Computed values

CdZnSSe (space group P3m1), +1% biaxial strain in the (0001) plane
functional: HSE06@PBE
calculated band-gap energy: 1.99 eV
experiment: Cd0.5Zn0.5S0.5Se0.5 (wurtzite, P63mc): band gap = 2.45 eV (film, 300 K, optical transmission)

orthorhombic KB<sub>2</sub>C<sub>6</sub> (space group Amm2)
functional: DFT-PBE
calculated band-gap energy: 0.00 eV

trigonal ordered Ga<sub>0.5</sub>Al<sub>0.5</sub>N (space group P3m1)
functional: DFT-PBEsol
calculated band-gap energy: 2.84 eV

Pb2ZrNbO6 (space group Pmm2)
functional: vdW-DF-cx
calculated band-gap energy: 0.00 eV

Sn<sub>3</sub>Se<sub>5</sub>S, nanosheet, biaxial strain ε<sub>∥</sub> = +3%
functional: HSE06@PBE
remark: doubtful: the k-points may have missed a band edge, or a crossing of bands
calculated band-gap energy: 1.71 eV

cubic Zn<sub>6</sub>WO<sub>8</sub> (zinc tungsten oxide) (space group Fm-3m)
functional: HSE03
calculated band-gap energy: 0.00 eV

orthorhombic In<sub>3</sub>PSb<sub>2</sub> (space group Imm2)
functional: r²SCAN+D3(BJ)
calculated band-gap energy: 0.15 eV

orthorhombic Sn<sub>4</sub>SiC<sub>3</sub> (space group Pmm2)
functional: r²SCAN+rVV10
calculated band-gap energy: 0.00 eV

monoclinic TiSi<sub>2</sub>O<sub>6</sub> (space group C2), under biaxial strain of -1% in the (001) plane
functional: hybrid DFT (HSE06)
calculated band-gap energy: 6.00 eV

tetragonal WO<sub>3</sub> (space group P4/nmm), under uniaxial strain of +2.25% in the [001] direction
functional: DFT-PBEsol
calculated band-gap energy: 0.53 eV
experiment: unstrained WO3 (P21/c): band gap = 2.6 eV

B1 CsCl, under uniaxial strain of +1% in the [111] direction
functional: PW91
calculated band-gap energy: 5.06 eV
experiment: unstrained CsCl (Pm-3m): band gap = 8.3 eV

SnSi3Ge4 (space group P-43m)
functional: DFT-PBEsol
calculated band-gap energy: 0.25 eV

rock-salt InP (space group Fm-3m)
functional: hybrid DFT (HSE06)
calculated band-gap energy: 0.00 eV
experiment: InP (phase not stated): band gap = 1.35 eV (p-type layer)

monoclinic RbLaHfZrO<sub>6</sub> (space group Cm), applied [010]–[001] shear of +1.5%
functional: DFT-PBE
calculated band-gap energy: 3.22 eV

rhombohedral AlCdInO<sub>4</sub> (aluminum cadmium indium oxide) (space group R3m)
functional: r²SCAN0
calculated band-gap energy: 3.60 eV

rhombohedral Ba<sub>2</sub>LaRuS<sub>6</sub> (barium lanthanum ruthenium sulfide) (space group R-3), P = 1.5 GPa
functional: DFT (r2SCAN)
calculated band-gap energy: 0.00 eV

monoclinic ScInGa<sub>2</sub>O<sub>6</sub> (scandium indium gallium oxide) (space group Cm)
functional: hybrid DFT (HSE06)
calculated band-gap energy: 3.55 eV

rhombohedral ordered In<sub>0.8</sub>Al<sub>0.2</sub>P (space group R3m), -3% (0001) biaxial strain, out-of-plane dimension fixed
functional: DFT (LDA)
calculated band-gap energy: 1.03 eV
experiment: In0.8Al0.2P (P63mc): band gap = 1.8 eV (nanostructure, 300 K, broad cathodoluminescence peak assigned to the shell)

hexagonal ZrBeSi (zirconium beryllium silicide) (space group P6<sub>3</sub>/mmc), under biaxial strain of +1.5% in the (10-10) plane
functional: hybrid DFT (HSE06)
calculated band-gap energy: 0.00 eV

monoclinic Ta<sub>2</sub>Nb<sub>4</sub>CN<sub>2</sub> (space group C2), +1% [001] uniaxial strain, lateral dimensions fixed
functional: DFT-PBE
calculated band-gap energy: 0.00 eV

rhombohedral SnPbSeTe (space group R3m), under uniaxial strain of -2.4% in the [0001] direction
functional: rev-vdW-DF2
remark: doubtful: the gap is so narrow that the bands may be crossed or inverted
calculated band-gap energy: 0.03 eV

tetragonal BaSrTi<sub>2</sub>O<sub>6</sub> (barium strontium titanium oxide) (space group P4/mmm)
functional: PBEsol0
calculated band-gap energy: 3.80 eV
experiment: Ba0.5Sr0.5TiO3 (alloy, Pm-3m): optical gap = 3.2 eV (film, spin-coated at 8000 rpm on Si(100), annealed 850 C, reflectance Tauc plot)

tetragonal Ba<sub>3</sub>GeO<sub>5</sub> (space group I4/mcm), under biaxial strain of +1.5% in the (001) plane
functional: HSE06@PBE
calculated band-gap energy: 4.37 eV

VTe2, sheet, +1% biaxial strain in its plane
functional: DFT-PBEsol
calculated band-gap energy: 0.00 eV

beta-GaSe (space group P63/mmc), +2.4% biaxial strain in the (0001) plane, other dimensions held
functional: PBEsol+D3(BJ)
calculated band-gap energy: 0.27 eV
experiment: unstrained GaSe (P63/mmc): band gap = 1.92 eV (powder, diffuse reflectance)

orthorhombic LiO<sub>4</sub>Cl (space group Cmcm)
functional: DFT-PBE
calculated band-gap energy: 6.04 eV

monoclinic ordered GaP<sub>0.5</sub>As<sub>0.5</sub> (space group Cm)
functional: HSE06@PBE
calculated band-gap energy: 1.97 eV
experiment: GaP0.5As0.5 (alloy, F-43m): band gap = 2.0 eV (300 K)

orthorhombic HfSiO<sub>4</sub> (space group Cmmm), P = 3 GPa
functional: DFT (LDA)
calculated band-gap energy: 1.76 eV
experiment: HfSiO4 (amorphous) at ambient pressure: band gap = 6.0 eV

Fe6PtCo (space group P4/mmm), +3% biaxial strain in the (110) plane
functional: DFT-PBE
calculated band-gap energy: 0.00 eV

tetragonal PbTiO3 (space group P4mm), +4.5% uniaxial strain along [110], other dimensions held
functional: GW (G₀W₀@LDA)
calculated band-gap energy: 3.14 eV

Cs2NaAuCl6 (space group I4/mmm), +1.2% biaxial strain in the (110) plane
functional: PBE+D3(BJ)
calculated band-gap energy: 0.88 eV

tetragonal BaC2 (space group I4/mmm)
functional: GW (G₀W₀@PBE)
calculated band-gap energy: 3.45 eV